Calculated properties

* VOCl, sheet, -2% biaxial strain in its plane: PBEsol work function Φ 5.06 eV
* Cu4BN2Cl [P4/mmm, tetragonal]: PET-OMat-S (machine-learned potential) (remark: without LO-TO splitting) maximum zone-center phonon frequency (no LO-TO splitting) 1426 cm-1
* Mn2NCl [P3m1]: PET-OMat-S (machine-learned potential) elastic tensor component C44 22.05 GPa, Voigt-Reuss-Hill Poisson ratio ν_VRH 0.361, vL (polycrystal) 5.842 km s⁻¹, polycrystalline shear wave velocity 2.726 km s⁻¹, Debye temperature from elastic wave velocities 381.9 K
* ZrCuPb [P63/mmc], +2.4% biaxial strain in the (0001) plane, other dimensions held: PBE avg. NN distance rNN 2.864 Å, min. Cu–1NN distance 2.714 Å, longest Cu–neighbour distance in the first coordination sphere 2.714 Å
* Sn3Pb4Si3 [Cm]: PBEsol formation enthalpy 0.26 eV per atom
* Ta3VO10 [Pm, monoclinic], at 2 GPa: PBEsol average electron effective mass 0.72 mₑ
* GeSc2Te4 [I-4m2], +0.8% biaxial strain in the (001) plane: PBEsol atomic volume 28.4 Å³/atom
* HfTiWN3 [P3m1, trigonal]: r²SCAN density of states within about 0.2 eV of the Fermi energy 0.466 states/eV per atom
* clausthalite (lead monoselenide), +3% uniaxial strain along [110]: r2SCAN+rVV10 (remark: without LO-TO splitting) maximum zone-center phonon frequency (no LO-TO splitting) 46 cm-1; vs experimental value: unstrained PbSe (NaCl type, Fm-3m): zone-centre TO phonon = 44 cm⁻¹ (77 K)
* MgSnO2 [P4mm, tetragonal]: r2SCAN+D3(BJ) (remark: doubtful) hole effective mass mh* harmonically averaged over directions 1.620 mₑ
* Ba2LaRu3O9 [P-3m1]: SCAN (remark: doubtful: the run may have ended in a false, metastable or unconverged electronic or spin state) net magnetization 0.00 μB/atom
* WS2 (tungsten(IV) sulfide) [P-3m1, trigonal]: LDA atomic volume 16.8 Å³/atom; vs experimental value: WS2 (R3m): volume = 17.74 Å³/atom (diffraction)
* Ba2Sn3 [Immm, orthorhombic], +1.6% biaxial strain in the (010) plane: PBEsol unit-cell parameter a 5.114 Å, unit-cell edge length b 6.455 Å, lattice parameter c 10.67 Å, volumetric mass density 5.946 g/cm3, avg. NN distance rNN 3.267 Å, min. Ba–1NN distance 3.617 Å
* CsRbO [F-43m, cubic], -1.5% biaxial strain in the (001) plane: r²SCAN atomic volume 27.6 Å³/atom
* PdNi3Si4 [Pm, monoclinic]: PET-OMat-S (machine-learned potential) bulk modulus K 158 GPa
* ordered Ba0.5Ca0.5TiO3 [Fm-3m, cubic]: PBE average electron effective mass 0.55 mₑ
* RhIrO4 [Cmmm, orthorhombic], at 4 GPa: PBEsol density of states within about 0.2 eV of the Fermi energy 0.494 states/eV per atom
* HfVTi2O8 [Cmm2, orthorhombic], +1% biaxial strain in the (100) plane: PBE (remark: doubtful: the average over energy may be far from the value at the Fermi level itself, and can even change the other way) density of states within about 0.4 eV of the Fermi energy 0.258 states/eV per atom
* ScSbSe2Te, two-dimensional structure, +2% biaxial strain in its plane: RPBE (remark: doubtful) electron affinity 5.00 eV
* AgAl5Se8 [F-43m, cubic]: PBE unit-cell parameter a 10.79 Å, volumetric mass density 4.620 g/cm3, avg. NN distance rNN 2.508 Å
* ordered Ga0.8Al0.2As [Cm, monoclinic]: PET-OMat-S+D3(BJ) (machine-learned potential) lowest zone-centre optic mode frequency (negative when imaginary) 64.69 cm-1
* ordered LiCl0.5Br0.5 [R-3m, rhombohedral]: LDA atomic volume 17.2 Å³/atom
* CuGaAsBr [I212121], -0.75% uniaxial strain along [100]: PBE ΔE vs. the undeformed cell 0.155 meV per atom, σ (uniaxial, tension positive) -0.253 GPa
* Ag2PbHfO4 [P-3m1, trigonal]: MACE-MPA-0 (machine-learned potential) bulk modulus K 98 GPa
* ordered SnCdSe1.5Te0.5 [Pmmm, orthorhombic], +2.25% biaxial strain in the (001) plane, other dimensions held: PBE density of states within about 0.2 eV of the Fermi energy 0.194 states/eV per atom, mean in-plane normal stress in the tension-positive convention 2.324 GPa
* CuHgO2 [P3m1, trigonal]: RPBE atomic volume 15.2 Å³/atom
* HfCoNiSi2 [I-4m2, tetragonal], +0.5% uniaxial strain along [110]: PBEsol net magnetization 0.10 μB/atom
* Pt2GeSi [Pmc21], +1% biaxial strain in the (001) plane: SevenNet-0 (machine-learned potential) atomic volume 16.4 Å³/atom
* PdRuCo8 [P2/m, monoclinic], -3% biaxial strain in the (010) plane, other dimensions held: PBEsol density of states within about 0.2 eV of the Fermi energy 1.292 states/eV per atom, spin polarisation of the electronic states near the Fermi level -27.22 %, largest atomic spin magnetic moment 1.653 Bohr magnetons, mean in-plane normal stress in the tension-positive convention -18.08 GPa
* ordered MoS0.5Se1.5, two-dimensional structure, +3.2% uniaxial strain along a shortest lattice vector: PBEsol calculated lowest direct bandgap 1.485 eV
* CrPdOSe [Pm], +3% uniaxial strain along [100]: LDA calculated bandgap 0.00 eV
* CdCl2 (cadmium dichloride) [R-3m, rhombohedral], -1% uniaxial strain along [11-20]: PBE+D3(BJ) lattice parameter c 17.52 Å, volumetric mass density 4.071 g/cm3, avg. NN distance rNN 2.648 Å, min. Cl–1NN distance 2.648 Å, longest Cl–neighbour distance in the first coordination sphere 2.662 Å, average strain perpendicular to the loading direction 0.338 %; vs experimental value: unstrained CdCl2 (CdCl2 type, R-3m): c = 17.457 Å; unstrained CdCl2 (hexagonal, R-3m): density = 4.05 g/cm³